First-principles data

Formula  Symmetry  System  Functional  Remark  Calculated band gap [eV]  experimental value
Li2Sc2STe3  C2  on the lattice of Li2In2STe3  DD-r2SCANH  -  2.92  -
CaSbO2Cl  P21/m  +2% biaxial strain in the (001) plane, other dimensions held  DD-r2SCANH+SOC  -  5.53  -
Ca4Zr3O10  I4/mmm  -  vdW-DF-C09  -  3.04  -
ZrTiC2  P4/mmm  -  HSE06 hybrid DFT  -  0.00  -
Cu1 O6 V2  P-1, No. 2  +1% uniaxial strain along [001], other dimensions held  HSE06 hybrid DFT  -  3.51  -
Mg1 O2 Zn1  I4_1/amd, No. 141  at 2.5 GPa  vdW-DF3-opt1  -  1.97  Mg1 O2 Zn1 (alloy, P63mc): band gap 4.5 eV (film)
Al2 Ir2 La1  I4/mmm, No. 139  -  HSE06 hybrid DFT  -  0.00  -
Re1 Se2 Te2 W1  P3m1, No. 156  -  HISS  -  0.00  -
Ag4 In1 Sn1  P4/mmm, No. 123  -  HSE06 hybrid DFT  -  0.00  -
SrSnF6  R-3m  -  HSE06 hybrid DFT  -  7.30  -
Ga4N3As  Pmm2  -  DFT (PBEsol)  -  0.00  -
Ge1 Hg2 P4 Sn1  I-4, No. 82  -  r2SCAN+D3(BJ)-ATM  -  0.24  -
TaNb3B4  Cm  -  r2SCAN meta-GGA  -  0.00  -
Bi2 S6 Sb1 Sc1  P1, No. 1  -1.2% uniaxial strain along [001]  SCAN  -  1.81  -
NaCuSe  Cmcm  at 6 GPa  HSE06 hybrid DFT  -  2.34  -
Zr2N2O  I4/mmm  -  DFT-LDA  -  1.54  -
Ag5 Ba2 La1 S1 Se5  Cm, No. 8  +1% biaxial strain in the (010) plane  HSE06 hybrid DFT  -  1.97  -
Mg2SnO4  P-3m1  -  HSE06 hybrid DFT  -  3.72  -
As1 Ga8 P7  F-43m, No. 216  -  vdW-DF3-opt2  -  1.34  -
Cs1 Rb1 Se1  F-43m, No. 216  on the lattice of CsRbTe  HSE06 hybrid DFT  -  2.28  -
Hg2Mg2STe2Se  Amm2  -  rSCAN  -  0.75  -
Hf1 Nb2  Cmmm, No. 65  -  DFT-LDA  -  0.00  -
Ca4 Cd1 Se6 Sr1  C2/m, No. 12  -  WC  -  1.82  -
ε-TaN  P-62m, No. 189  -1.6% biaxial strain in the (0001) plane  HISS+SOC  -  0.00  unstrained TaN (ε, hexagonal, P-62m): band gap 0 eV (a metal, no gap)
Hg3 S5 Se3 Zn5  P3m1, No. 156  -  sX-LDA  -  0.48  -
Mg2CoSn  P63/mmc  -2% uniaxial strain along [11-20]  BLYP  -  0.00  -
Sr2Mg2Zn3AgSi4  Cm  -  HSE06 hybrid DFT  -  0.00  -
Bi1 Li1 S2  R-3m, No. 166  +1.5% biaxial strain in the (0001) plane, other dimensions held  TASK  -  2.38  -
CaCoS2O8  C2/m  -  AM05+U+SOC  -  3.21  -
Ag2 Ge1 Hg1 S3 Te1  Cm, No. 8  -1.5% biaxial strain in the (001) plane  evGW0@r2SCAN  -  0.76  -
SiO2  C2  -1.6% biaxial strain in the (010) plane  HISS  -  8.54  unstrained SiO2 (amorphous, fused silica): band gap 9.0 eV (298 K)
HfTi2PtS8  C2/m  -  DFT (PBEsol)  doubtful: the gap is so narrow that the bands may be crossed or inverted  0.06  -